Simulation summary

* Cs4Hg3ZnIn2Ga2Te12 [C2/c], temperature: 300: r2SCAN highest principal lattice thermal conductivity (LTC) at 300 K from an r2SCAN phonon BTE calculation 0.28 W/m·K, r2SCAN-BTE orientationally averaged lattice thermal conductivity at 300 K in the isotopically pure limit 0.24 W/m·K, 4ph scattering rate Γ<sub>4ph</sub> normalised by the total rate for heat-carrying modes at 300 K (BTE with r2SCAN force constants) 26.4 %, phonon mean free path at which the normalized cumulative κ<sub>L</sub> reaches 0.5 (BTE with r2SCAN, T = 300 K) 17.4 nm, κ<sub>L</sub> along a at 300 K (BTE, r2SCAN) 0.28 W/m·K, lattice contribution to the thermal conductivity along b at 300 K (Boltzmann transport, r2SCAN meta-GGA) 0.26 W/m·K
* cadmium diarsenide [I4<sub>1</sub>22]: r2SCAN+rVV10 highest principal lattice thermal conductivity (LTC) at 300 K from an r2SCAN phonon BTE calculation 5.51 W/m·K
* chalcopyrite copper indium ditelluride: r2SCAN+rVV10 highest principal lattice thermal conductivity (LTC) at 300 K from an r2SCAN phonon BTE calculation 8.18 W/m·K
* O<sub>6</sub>Sn<sub>2</sub>Zr [Cmmm], temperature: 300: r2SCAN highest principal lattice thermal conductivity (LTC) at 300 K from an r2SCAN phonon BTE calculation 37.08 W/m·K, r2SCAN-BTE orientationally averaged lattice thermal conductivity at 300 K in the isotopically pure limit 27.95 W/m·K, 4ph scattering rate Γ<sub>4ph</sub> normalised by the total rate for heat-carrying modes at 300 K (BTE with r2SCAN force constants) 4.0 %, phonon mean free path at which the normalized cumulative κ<sub>L</sub> reaches 0.5 (BTE with r2SCAN, T = 300 K) 64.4 nm, κ<sub>L</sub> along a at 300 K (BTE, r2SCAN) 22.27 W/m·K, lattice contribution to the thermal conductivity along b at 300 K (Boltzmann transport, r2SCAN meta-GGA) 21.96 W/m·K
* Al<sub>2</sub>NNiZr<sub>3</sub> [Fd-3m], temperature: 300: r2SCAN (remark: without scattering by electrons; metallic, and in good metals electrons carry most of the heat; the lattice part leaves out scattering by electrons, so may be too high) highest principal lattice thermal conductivity (LTC) at 300 K from an r2SCAN phonon BTE calculation 11.42 W/m·K, r2SCAN-BTE orientationally averaged lattice thermal conductivity at 300 K in the isotopically pure limit 12.03 W/m·K, κ<sub>L</sub> along a at 300 K (BTE, r2SCAN) 11.42 W/m·K, lattice contribution to the thermal conductivity along b at 300 K (Boltzmann transport, r2SCAN meta-GGA) 11.42 W/m·K, c-axis lattice thermal conductivity at 300 K from the Boltzmann transport equation with r2SCAN 11.42 W/m·K
* MgN<sub>2</sub>Zn<sub>2</sub> [P-3m1]: r2SCAN highest principal lattice thermal conductivity (LTC) at 300 K from an r2SCAN phonon BTE calculation 3.77 W/m·K, r2SCAN-BTE orientationally averaged lattice thermal conductivity at 300 K in the isotopically pure limit 3.68 W/m·K, 4ph scattering rate Γ<sub>4ph</sub> normalised by the total rate for heat-carrying modes at 300 K (BTE with r2SCAN force constants) 23.4 %, phonon mean free path at which the normalized cumulative κ<sub>L</sub> reaches 0.5 (BTE with r2SCAN, T = 300 K) 6.1 nm, κ<sub>L</sub> along a at 300 K (BTE, r2SCAN) 3.60 W/m·K, lattice contribution to the thermal conductivity along b at 300 K (Boltzmann transport, r2SCAN meta-GGA) 3.60 W/m·K
* Rb10Cu2Cd3Sn3Sb2 [Cmcm]: r2SCAN highest principal lattice thermal conductivity (LTC) at 300 K from an r2SCAN phonon BTE calculation 0.48 W/m·K
* Al<sub>2</sub>MgNb<sub>4</sub>O<sub>10</sub> [Pnnm], temperature: 300: r2SCAN highest principal lattice thermal conductivity (LTC) at 300 K from an r2SCAN phonon BTE calculation 56.83 W/m·K, r2SCAN-BTE orientationally averaged lattice thermal conductivity at 300 K in the isotopically pure limit 34.48 W/m·K, 4ph scattering rate Γ<sub>4ph</sub> normalised by the total rate for heat-carrying modes at 300 K (BTE with r2SCAN force constants) 2.6 %, phonon mean free path at which the normalized cumulative κ<sub>L</sub> reaches 0.5 (BTE with r2SCAN, T = 300 K) 52.5 nm, κ<sub>L</sub> along a at 300 K (BTE, r2SCAN) 39.88 W/m·K, lattice contribution to the thermal conductivity along b at 300 K (Boltzmann transport, r2SCAN meta-GGA) 5.66 W/m·K
* ordered Ga<sub>0.5</sub>Al<sub>0.5</sub>N [R3m], temperature: 300, grain: 20: r2SCAN highest principal lattice thermal conductivity (LTC) at 300 K from an r2SCAN phonon BTE calculation 149.59 W/m·K, r2SCAN-BTE orientationally averaged lattice thermal conductivity at 300 K in the isotopically pure limit 136.75 W/m·K, 4ph scattering rate Γ<sub>4ph</sub> normalised by the total rate for heat-carrying modes at 300 K (BTE with r2SCAN force constants) 2.5 %, phonon mean free path at which the normalized cumulative κ<sub>L</sub> reaches 0.5 (BTE with r2SCAN, T = 300 K) 192.4 nm, κ<sub>L</sub> along a at 300 K (BTE, r2SCAN) 149.59 W/m·K, lattice contribution to the thermal conductivity along b at 300 K (Boltzmann transport, r2SCAN meta-GGA) 149.59 W/m·K
* CdSb<sub>2</sub> [I4<sub>1</sub>22], temperature: 300: r2SCAN+rVV10 highest principal lattice thermal conductivity (LTC) at 300 K from an r2SCAN phonon BTE calculation 2.52 W/m·K, r2SCAN-BTE orientationally averaged lattice thermal conductivity at 300 K in the isotopically pure limit 1.73 W/m·K, 4ph scattering rate Γ<sub>4ph</sub> normalised by the total rate for heat-carrying modes at 300 K (BTE with r2SCAN force constants) 14.6 %, phonon mean free path at which the normalized cumulative κ<sub>L</sub> reaches 0.5 (BTE with r2SCAN, T = 300 K) 41.8 nm, κ<sub>L</sub> along a at 300 K (BTE, r2SCAN) 1.33 W/m·K, lattice contribution to the thermal conductivity along b at 300 K (Boltzmann transport, r2SCAN meta-GGA) 1.33 W/m·K
* BaGeSr [Pnma], temperature: 300: r2SCAN highest principal lattice thermal conductivity (LTC) at 300 K from an r2SCAN phonon BTE calculation 1.07 W/m·K, r2SCAN-BTE orientationally averaged lattice thermal conductivity at 300 K in the isotopically pure limit 0.99 W/m·K, 4ph scattering rate Γ<sub>4ph</sub> normalised by the total rate for heat-carrying modes at 300 K (BTE with r2SCAN force constants) 12.4 %, phonon mean free path at which the normalized cumulative κ<sub>L</sub> reaches 0.5 (BTE with r2SCAN, T = 300 K) 9.3 nm, κ<sub>L</sub> along a at 300 K (BTE, r2SCAN) 0.84 W/m·K, lattice contribution to the thermal conductivity along b at 300 K (Boltzmann transport, r2SCAN meta-GGA) 1.07 W/m·K
* Al<sub>2</sub>O<sub>5</sub>Si [Pnnm], temperature: 300: r2SCAN highest principal lattice thermal conductivity (LTC) at 300 K from an r2SCAN phonon BTE calculation 14.97 W/m·K, r2SCAN-BTE orientationally averaged lattice thermal conductivity at 300 K in the isotopically pure limit 11.96 W/m·K, 4ph scattering rate Γ<sub>4ph</sub> normalised by the total rate for heat-carrying modes at 300 K (BTE with r2SCAN force constants) 5.8 %, phonon mean free path at which the normalized cumulative κ<sub>L</sub> reaches 0.5 (BTE with r2SCAN, T = 300 K) 51.5 nm, κ<sub>L</sub> along a at 300 K (BTE, r2SCAN) 7.84 W/m·K, lattice contribution to the thermal conductivity along b at 300 K (Boltzmann transport, r2SCAN meta-GGA) 12.89 W/m·K; vs measured: thermal conductivity = 7.57 W/(m K) (andalusite, 298 K, natural)
* ordered RbGa<sub>0.5</sub>Al<sub>0.5</sub>Sn<sub>2</sub> [Cc], temperature: 300: r2SCAN highest principal lattice thermal conductivity (LTC) at 300 K from an r2SCAN phonon BTE calculation 0.62 W/m·K, r2SCAN-BTE orientationally averaged lattice thermal conductivity at 300 K in the isotopically pure limit 0.53 W/m·K, 4ph scattering rate Γ<sub>4ph</sub> normalised by the total rate for heat-carrying modes at 300 K (BTE with r2SCAN force constants) 19.2 %, phonon mean free path at which the normalized cumulative κ<sub>L</sub> reaches 0.5 (BTE with r2SCAN, T = 300 K) 7.3 nm, κ<sub>L</sub> along a at 300 K (BTE, r2SCAN) 0.58 W/m·K, lattice contribution to the thermal conductivity along b at 300 K (Boltzmann transport, r2SCAN meta-GGA) 0.62 W/m·K
* ordered Sn<sub>0.375</sub>Ge<sub>0.5</sub>Si<sub>0.125</sub> [C2]: r2SCAN+rVV10 highest principal lattice thermal conductivity (LTC) at 300 K from an r2SCAN phonon BTE calculation 18.96 W/m·K
* Co3InSnS2 [R-3m]: r2SCAN highest principal lattice thermal conductivity (LTC) at 300 K from an r2SCAN phonon BTE calculation 6.59 W/m·K
* BaLa<sub>4</sub>O<sub>13</sub>Si<sub>3</sub> [P6<sub>3</sub>], temperature: 300: r2SCAN highest principal lattice thermal conductivity (LTC) at 300 K from an r2SCAN phonon BTE calculation 1.34 W/m·K, r2SCAN-BTE orientationally averaged lattice thermal conductivity at 300 K in the isotopically pure limit 1.34 W/m·K, 4ph scattering rate Γ<sub>4ph</sub> normalised by the total rate for heat-carrying modes at 300 K (BTE with r2SCAN force constants) 23.3 %, phonon mean free path at which the normalized cumulative κ<sub>L</sub> reaches 0.5 (BTE with r2SCAN, T = 300 K) 13.7 nm, κ<sub>L</sub> along a at 300 K (BTE, r2SCAN) 1.34 W/m·K, lattice contribution to the thermal conductivity along b at 300 K (Boltzmann transport, r2SCAN meta-GGA) 1.34 W/m·K
* Cu<sub>3</sub>GeIn<sub>6</sub>Se<sub>13</sub>Tl [R3], temperature: 300: r2SCAN+rVV10 highest principal lattice thermal conductivity (LTC) at 300 K from an r2SCAN phonon BTE calculation 0.32 W/m·K, r2SCAN-BTE orientationally averaged lattice thermal conductivity at 300 K in the isotopically pure limit 0.30 W/m·K, 4ph scattering rate Γ<sub>4ph</sub> normalised by the total rate for heat-carrying modes at 300 K (BTE with r2SCAN force constants) 21.0 %, phonon mean free path at which the normalized cumulative κ<sub>L</sub> reaches 0.5 (BTE with r2SCAN, T = 300 K) 2.4 nm, κ<sub>L</sub> along a at 300 K (BTE, r2SCAN) 0.29 W/m·K, lattice contribution to the thermal conductivity along b at 300 K (Boltzmann transport, r2SCAN meta-GGA) 0.29 W/m·K
* NaMgBi [P4/nmm], temperature: 300: r2SCAN+rVV10 highest principal lattice thermal conductivity (LTC) at 300 K from an r2SCAN phonon BTE calculation 2.91 W/m·K, r2SCAN-BTE orientationally averaged lattice thermal conductivity at 300 K in the isotopically pure limit 2.58 W/m·K, 4ph scattering rate Γ<sub>4ph</sub> normalised by the total rate for heat-carrying modes at 300 K (BTE with r2SCAN force constants) 12.8 %, phonon mean free path at which the normalized cumulative κ<sub>L</sub> reaches 0.5 (BTE with r2SCAN, T = 300 K) 44.5 nm, κ<sub>L</sub> along a at 300 K (BTE, r2SCAN) 2.91 W/m·K, lattice contribution to the thermal conductivity along b at 300 K (Boltzmann transport, r2SCAN meta-GGA) 2.91 W/m·K
* silver diphosphide [P2<sub>1</sub>/c], temperature: 300: r2SCAN+rVV10 highest principal lattice thermal conductivity (LTC) at 300 K from an r2SCAN phonon BTE calculation 1.76 W/m·K, r2SCAN-BTE orientationally averaged lattice thermal conductivity at 300 K in the isotopically pure limit 1.35 W/m·K, 4ph scattering rate Γ<sub>4ph</sub> normalised by the total rate for heat-carrying modes at 300 K (BTE with r2SCAN force constants) 24.0 %, phonon mean free path at which the normalized cumulative κ<sub>L</sub> reaches 0.5 (BTE with r2SCAN, T = 300 K) 21.2 nm, κ<sub>L</sub> along a at 300 K (BTE, r2SCAN) 1.35 W/m·K, lattice contribution to the thermal conductivity along b at 300 K (Boltzmann transport, r2SCAN meta-GGA) 1.22 W/m·K; vs measured: thermal conductivity = 1.2 W/(m K) (polycrystal, 295 K, less the electrons' part, lattice part of the measured thermal conductivity)
* Ge<sub>2</sub>O<sub>6</sub>Sn [P-31m], temperature: 300: r2SCAN highest principal lattice thermal conductivity (LTC) at 300 K from an r2SCAN phonon BTE calculation 30.96 W/m·K, r2SCAN-BTE orientationally averaged lattice thermal conductivity at 300 K in the isotopically pure limit 31.76 W/m·K, 4ph scattering rate Γ<sub>4ph</sub> normalised by the total rate for heat-carrying modes at 300 K (BTE with r2SCAN force constants) 1.9 %, phonon mean free path at which the normalized cumulative κ<sub>L</sub> reaches 0.5 (BTE with r2SCAN, T = 300 K) 106.0 nm, κ<sub>L</sub> along a at 300 K (BTE, r2SCAN) 30.31 W/m·K, lattice contribution to the thermal conductivity along b at 300 K (Boltzmann transport, r2SCAN meta-GGA) 30.31 W/m·K
* zinc-blende CdTe [F-43m], temperature: 300: r2SCAN+rVV10 highest principal lattice thermal conductivity (LTC) at 300 K from an r2SCAN phonon BTE calculation 5.58 W/m·K, r2SCAN-BTE orientationally averaged lattice thermal conductivity at 300 K in the isotopically pure limit 5.72 W/m·K, four-phonon contribution to the total scattering rate of heat-carrying phonons at 300 K (dispersion-corrected r2SCAN) 35 %, phonon mean free path at which the normalized cumulative κ<sub>L</sub> reaches 0.5 (BTE with r2SCAN, T = 300 K) 158.0 nm, κ<sub>L</sub> along a at 300 K (BTE, r2SCAN) 5.58 W/m·K, lattice contribution to the thermal conductivity along b at 300 K (Boltzmann transport, r2SCAN meta-GGA) 5.58 W/m·K; vs measured: thermal conductivity = 0.06 W/(cm K) (298 K, approximate value)
* AgScTe<sub>2</sub> [P6<sub>3</sub>mc], temperature: 300: r2SCAN highest principal lattice thermal conductivity (LTC) at 300 K from an r2SCAN phonon BTE calculation 1.28 W/m·K, r2SCAN-BTE orientationally averaged lattice thermal conductivity at 300 K in the isotopically pure limit 1.16 W/m·K, 4ph scattering rate Γ<sub>4ph</sub> normalised by the total rate for heat-carrying modes at 300 K (BTE with r2SCAN force constants) 20.2 %, phonon mean free path at which the normalized cumulative κ<sub>L</sub> reaches 0.5 (BTE with r2SCAN, T = 300 K) 35.3 nm, κ<sub>L</sub> along a at 300 K (BTE, r2SCAN) 1.28 W/m·K, lattice contribution to the thermal conductivity along b at 300 K (Boltzmann transport, r2SCAN meta-GGA) 1.28 W/m·K
* ordered Hg<sub>0.5</sub>Cd<sub>0.25</sub>Zn<sub>0.25</sub>Te [I-42m], temperature: 300: r2SCAN+rVV10 highest principal lattice thermal conductivity (LTC) at 300 K from an r2SCAN phonon BTE calculation 0.98 W/m·K, r2SCAN-BTE orientationally averaged lattice thermal conductivity at 300 K in the isotopically pure limit 0.89 W/m·K, 4ph scattering rate Γ<sub>4ph</sub> normalised by the total rate for heat-carrying modes at 300 K (BTE with r2SCAN force constants) 37.4 %, phonon mean free path at which the normalized cumulative κ<sub>L</sub> reaches 0.5 (BTE with r2SCAN, T = 300 K) 10.6 nm, κ<sub>L</sub> along a at 300 K (BTE, r2SCAN) 0.98 W/m·K, lattice contribution to the thermal conductivity along b at 300 K (Boltzmann transport, r2SCAN meta-GGA) 0.98 W/m·K
* hexagonal zinc monosulfide, temperature: 300: r2SCAN highest principal lattice thermal conductivity (LTC) at 300 K from an r2SCAN phonon BTE calculation 37.71 W/m·K, r2SCAN-BTE orientationally averaged lattice thermal conductivity at 300 K in the isotopically pure limit 40.40 W/m·K, 4ph scattering rate Γ<sub>4ph</sub> normalised by the total rate for heat-carrying modes at 300 K (BTE with r2SCAN force constants) 20.8 %, phonon mean free path at which the normalized cumulative κ<sub>L</sub> reaches 0.5 (BTE with r2SCAN, T = 300 K) 395.0 nm, κ<sub>L</sub> along a at 300 K (BTE, r2SCAN) 36.33 W/m·K, lattice contribution to the thermal conductivity along b at 300 K (Boltzmann transport, r2SCAN meta-GGA) 36.33 W/m·K; vs measured: ZnS (wurtzite, P63mc): thermal conductivity = 27 W/(m K) (in the basal plane)